First-principles data

[r2SCAN+SOC] Hf₃ZrBi₂P₂ (P3m1): calculated band gap = 0.00 eV
[PET-OMat-S (machine-learned potential)] Li₄ZnN₂ (R3̄m): softest optical mode frequency at q = 0 (negative if unstable) = 206.9 1/cm
[PBEsol] La₂AlSn (Amm2): mean atomic volume = 29.7 Å³ per atom
[HSE06] ScSi₂ (scandium disilicide) (P6/mmm) (remark: doubtful: it includes the strain energy of another functional's geometry): heat of formation = -0.34 eV per atom
[PET-OMat-S (machine-learned potential)] MgGeP₂ (magnesium germanium phosphide) (P4̄m2), -1% uniaxial strain along [100]: mean atomic volume = 22.4 Å³ per atom
[optB86b-vdW] GaAl₄PAs₄ (Imm2), at 3 GPa: mean atomic volume = 21.8 Å³ per atom
[B3LYP] RbCl2F (P4/mmm), +0.5% uniaxial strain along [100]: calculated direct band gap = 4.239 eV, E(ε) − E(0) = 0.057 meV per atom, uniaxial stress (+ tensile, − compressive) = 0.119 GPa
[r2SCAN0+SOC] Cs₂CdCl₂Br₂ (I4/mmm): calculated band gap = 5.08 eV
[r2SCAN+SOC] Cu3Ti-type Cu₃Sn, -0.8% biaxial strain in the (001) plane: calculated band gap = 0.00 eV; vs experiment: unstrained Cu3Sn (Cmcm): band gap 0 eV (metallic, no gap)
[r2SCAN] AgGa₂S₃I (Cm): heat of formation = -0.70 eV per atom
[HSEsol] Mo₃Rh₂Ni (P6̄m2): calculated band gap = 0.00 eV
[r2SCAN] AuMnS₂ (R3̄m), on the lattice of AuCoS2: mean magnitude of the group velocity on the Fermi surface = 2.078 10⁵ m/s, DOS spin polarization near EF = -66.84 %, maximum atom-resolved spin moment = 2.051 μB
[LDA] BaAg₃Si (R3m): DOS within ~0.2 eV of EF = 0.355 states/eV per atom
[PBEsol] tetragonal zircon bismuth vanadate (I4₁/amd), +0.75% biaxial strain in the (001) plane: calculated direct band gap = 2.611 eV
[MS-PBEl] Al₂B₄AsP₅ (Cm) (remark: doubtful: it includes the strain energy of another functional's geometry): heat of formation = -0.25 eV per atom
[SCAN] Mo3Al5 (Fmm2): DOS within ~0.2 eV of EF = 0.593 states/eV per atom
[r2SCAN] InBSb₂ (P4̄m2): heat of formation = 0.31 eV per atom
[PBEsol+U] ramsdellite-type titanium dioxide: mean atomic volume = 11.7 Å³ per atom; vs experiment: volume 11.43 Å³/atom (diffraction)
[PBEsol] Zr₄PdPt (P4/mmm): mean atomic volume = 19.4 Å³ per atom
[PBEsol+SOC] CuAl2-type iron digermanide: magnetic moment = 0.40 μB per atom
[HSE06] ZrNiGe half-Heusler, -1.5% biaxial strain in the (001) plane: calculated direct band gap = 1.336 eV, E(ε) − E(0) = 7.364 meV per atom, half-trace of the in-plane stress tensor (compression negative) = -4.751 GPa
[MACE-MPA-0 (machine-learned potential)] Hg₂Al (P6₃mc): mean atomic volume = 23.9 Å³ per atom
[PBEsol] MoAl₅ (R3̄c): mean atomic volume = 15.2 Å³ per atom; vs experiment: volume 15.47 Å³/atom (diffraction)
[PBEsol] Li₂CdSiS₂Te₂ (Fmm2) (remark: doubtful): direction-averaged hole mass mh (harmonic mean) = 0.594 m_0
[PBEsol] Cs₂ZnO₂ (I4/mmm): elastic modulus C13 = 22.42 GPa, elastic modulus C33 = 56.33 GPa, elastic modulus C44 = 5.90 GPa, isotropic Poisson ratio (VRH) = 0.348, aggregate compressional wave velocity VP = 2.835 km s⁻¹, S-wave velocity of the polycrystalline material = 1.367 km s⁻¹
[r2SCAN] LaTiNi₂ (Amm2) (remark: doubtful: the average over energy may be far from the value at the Fermi level itself, and can even change the other way): DOS within ~0.2 eV of EF = 0.952 states/eV per atom
[r2SCAN+D3(BJ)-ATM] Rb₂KTeH (P4/mmm), +3% uniaxial strain along [100]: E(ε) − E(0) = 3.065 meV per atom, uniaxial stress (+ tensile, − compressive) = 0.969 GPa
[r2SCAN+D3(BJ)] W₂Ru (Cmmm): DOS within ~0.2 eV of EF = 0.738 states/eV per atom
[PET-OMAD-S+D3(BJ) (machine-learned potential)] LiCaN (Pnma): mean atomic volume = 13.3 Å³ per atom
[r2SCAN] Hf6W3PdAu2 (Cmmm): mean separation ⟨d⟩ between gold and its 8 closest neighbors = 2.941 Å
[HSE06] Sr₆Bi₃IBr₂ (C2/m), +4.5% biaxial strain in the (001) plane: maximum first-shell Sr–neighbour separation r_max = 3.613 Å, out-of-plane strain ε⊥ for the (001) orientation = -4.815 %
[HSE12s+SOC] SrCu₂Te₂ (I4/mmm): mean atomic volume = 25.0 Å³ per atom